Computed values

According to rVV10, 3C-SiC (space group No. 216) has a computed minimum vertical band gap of 4.691 eV. In the lab, SiC (F-43m) shows a smallest direct gap of 6.0 eV (3C, 298 K).
According to PBEsol, InBi (space group F-43m) has a unit cell dimension a of 6.702 Å, a crystal density of 7.144 g/cm3, a mean NN distance of 2.902 Å, a minimum first-shell distance around Bi of 2.902 Å and a longest Bi bond length in the first coordination shell of 2.902 Å.
According to r2SCAN, cubic BaTiO3 (space group No. 221) has an effective mass of electrons of 0.64 m_e. In the lab, BaTiO3 (P4mm) shows an electron mass of 6.5 m_e (n-type).
At the PET-OMat-S (machine-learned potential) level, Zn2SeTe (space group R3m) (+1.5% biaxial strain in the (0001) plane) (remark: without LO-TO splitting) shows a highest-frequency Γ mode without LO–TO splitting of 195 1/cm.
At the WC level, monoclinic VCl2 (space group No. 12) shows a computed VBM–CBM gap of 1.2 eV.
According to PBE, NiRhCl6 (space group C2) (remark: doubtful: it includes the strain energy of another functional's geometry) has a heat of formation of -0.6 eV/atom.
According to LDA, rhombohedral ordered Ta0.5Nb0.5C (space group No. 166) has a DOS within ~0.2 eV of EF of 0.331 states/eV per atom and an average Fermi velocity of 7.639 10⁵ m/s.
At the PBEsol level, AgY2Ge2 (space group P4/mbm) (+2% biaxial strain in the (100) plane) shows a computed VBM–CBM gap of 0.0 eV.
At the PBEsol level, ScTaMn4 (space group P-6m2) (+2.4% biaxial strain in the (0001) plane) shows a perpendicular strain ε⊥ along the (0001) normal of -2.376 %.
According to PBEsol, rhombohedral PdAu (space group No. 166) (-1.5% biaxial strain in the (10-10) plane) has a DOS within ~0.2 eV of EF of 0.658 states/eV per atom, an average Fermi velocity of 5.031 10⁵ m/s, an elastic strain energy of 5.718 meV atom⁻¹ and a ⟨σ∥⟩ (tension positive) of -3.824 GPa.
At the PBE level, pyrite-type SnO2 (+1% biaxial strain in the (111) plane) shows an effective mass of electrons of 0.10 m_e. Experimentally, unstrained SnO2 (P42/mnm) has an electron mass of 0.3 m_e (density-of-states).
At the PW91 level, BaSi2 (space group P6/mmm) shows a heat of formation of -0.3 eV/atom. Experimentally, BaSi2 (Pnma) has a formation enthalpy of -140 kJ/mol (powder, Knudsen effusion vapour pressures).